With DD-RSH-CAM, we obtain for YMn3Al2Ga2O12 (space group C2/m, no. 12) (remark: not the ground state) a largest spin moment on one atom of 3.645 μB.
Calculations on CrPS4 (space group C2/m, no. 12) with optB88-vdW yield a largest spin moment on one atom of 2.950 μB. Experimentally, it has an ordered moment of 2.8 μB (for Cr, give or take 0.1, at 3 K, by neutron diffraction, on a powder).
With DFT-PBEsol, we obtain for a (010) slab of lithium uranium telluride Li2UTe3 (space group C2/m, no. 12) (d_slab = 19.1 Å) a largest spin moment on one atom of 2.088 μB.
With MVS, we obtain for the barium rhodium fluoride BaRhF6 (space group R-3m, no. 166) a largest spin moment on one atom of 0.669 μB.
Calculations on a (100) slab of hafnium zirconium chromium nitride HfZr2Cr2N5 (space group C2/m, no. 12) (d_slab = 10.4 Å) with DFT-r2SCAN (remark: doubtful: the result may have an error that comes from the set-up or the analysis) yield a largest spin moment on one atom of 3.105 μB.
With DFT-r2SCAN, we obtain for a Pd substitutional on Ni in Ni2GeO4 (space group Fd-3m, no. 227) (1 of 8 replaced) a largest spin moment on one atom of 1.681 μB.
With HSE12, we obtain for the (110) surface of Co2P2O7 (space group C2/m) (15.0 Å film) a largest spin moment on one atom of 2.753 μB.
Calculations on MgFe2P2O8 (space group P1, no. 1) with PBEsol+SOC yield a largest spin moment on one atom of 3.604 μB and a largest orbital moment on one atom, in size of 0.063 μB.
Calculations on Ba2SrMnSO5 (space group I4mm) with DFT-HSE06 yield a largest spin moment on one atom of 2.605 μB.
Calculations on the (101) surface of Ruddlesden-Popper Sr3Fe2O6 (space group I4/mmm) (3.7 Å film) with AM05 (remark: not the ground state) yield a largest spin moment on one atom of 3.846 μB.
With DFT-HSE06, we obtain for a (0001) slab of strontium manganese nitride Sr3MnN3 (space group P63/m, no. 176) (d_slab = 5.2 Å) a largest spin moment on one atom of 0.893 μB.
With DFT-r2SCAN, we obtain for BaTi2AlO6 (space group Cm) a largest spin moment on one atom of 0.643 μB.